Computed values

* GeV₂C₂Sn (I4̄m2, #119): HSE06 formation energy 0.52 eV/atom
* La-Co-Ru-Ni compound La₂CoRu₂Ni (C2/m, #12): MACE-MPA-0 (machine-learned potential) volume 17.9 Å³/atom
* SrCaAu2Sn2 (P-3m1): LDA density of states within about 0.2 eV of the Fermi level 0.349 states/eV per atom
* BaYNaSe3 (Cmcm): GW (G0W0 from r2SCAN) theoretical band gap 2.82 eV
* Cu2Ga4S6IBr (P1), at 4.5 GPa: HSE06 lattice constant a 6.404 Å, lattice constant b 7.292 Å, lattice constant c 7.502 Å, density 4.617 g/cm³, mean distance to the nearest neighbour 2.274 Å, shortest distance from Ga to its first shell of neighbours 2.239 Å
* Y3Hg2Al7 (R-3m): PET-MAD-S 1.6 (machine-learned potential) volume 20.1 Å³/atom
* Ga2Se2Te (I41md), +1.5% biaxial strain in the (001) plane, other dimensions held: HSE06 mean distance to the nearest neighbour 2.463 Å, shortest distance from Te to its first shell of neighbours 2.578 Å, longest distance from Te to its first shell of neighbours 2.578 Å
* silver gold bismuth oxide AgAu₃Bi₄O₈ (R3̄m, #166): PBEsol elastic Debye temperature 170.8 K
* kesterite-type ZnCu₂GeSe₄: PBEsol volume 21.5 Å³/atom; vs experimental value: ZnCu2GeSe4 (I-42m): volume = 21.73 Å³/atom (diffraction)
* vanadium cobalt silicide V₅CoSi₂ (P4̄m2, #115), +3.6% uniaxial strain along [110]: PBEsol density of states within about 0.2 eV of the Fermi level 0.778 states/eV per atom, energy relative to the unstrained cell 14.49 meV/atom, uniaxial stress, positive in tension 10.58 GPa
* Nb-W-Mn compound NbWMn₂ (P4/mmm, #123), P4/mmm order with 67% unlike pairs: PBEsol theoretical band gap 0.00 eV
* NiCu6 (R-3): EAM (force field) lowest optical phonon at the zone centre (negative if imaginary) 139.7 cm⁻¹
* tantalum selenide TaSe₅ (Cmcm, #63), at 4.5 GPa: HISS density of states within about 0.4 eV of the Fermi level 0.241 states/eV per atom
* AlSiO3 (P-31m), -2% uniaxial strain along [1-100]: SevenNet-l3i5+D3(BJ) (machine-learned potential) volume 10.9 Å³/atom
* Au-Co compound Au₅Co (Cmmm, #65), spins ferromagnetic: N12 net magnetic moment 0.25 μB/atom
* Ti-Cd-Cu compound Ti₈CdCu₃ (C2/m, #12), +2.4% uniaxial strain along [001]: r2SCAN volume 16.1 Å³/atom
* Cd3Zn2Se2Te3 (R3m): Stillinger-Weber (force field) lowest optical phonon at the zone centre (negative if imaginary) 34.34 cm⁻¹
* Ni₄SiGe₃ (Pm, #6), -1.5% biaxial strain in the (010) plane: r2SCAN volume 12.8 Å³/atom
* Ba3SrRh2O9 (P-3m1), at 1.5 GPa: r2SCAN lattice constant a 5.737 Å, lattice constant c 8.058 Å, density 6.141 g/cm³, mean distance to the nearest neighbour 2.131 Å, shortest distance from Ba to its first shell of neighbours 2.513 Å, longest distance from Ba to its first shell of neighbours 2.870 Å
* C₂₈H₁₆N₂ (C2/c, #15), at 4.5 GPa: rVV10 lattice constant a 10.16 Å, lattice constant b 23.49 Å, lattice constant c 6.588 Å, density 1.635 g/cm³, mean distance to the nearest neighbour 1.165 Å, shortest distance from N to its first shell of neighbours 1.344 Å; vs experimental value: C28H16N2 (C2/c): a = 11.053, b = 23.965, c = 7.263 Å (190 K, on the paper's own axes)
* C₁₀H₄Cl₄N₂O₂ (C2/c, #15), at 3 GPa: HSE06+D3(BJ) theoretical smallest direct gap 3.549 eV
* Ga₇AlTe₂Se₆ (P3m1, #156), -1% uniaxial strain along [1-100]: GLLB-SC hole mass (harmonic mean over directions) 0.329 m_e
* Zr-Ta-Hf compound ZrTaHf₆ (Amm2, #38): optB86b-vdW density of states within about 0.2 eV of the Fermi level 0.974 states/eV per atom
* Rh-Zn-Pd-Bi compound Rh₂ZnPdBi₈ (Pmmm, #47): r2SCAN density of states within about 0.4 eV of the Fermi level 0.387 states/eV per atom, energy relative to the I4/mmm order 4.423 meV/atom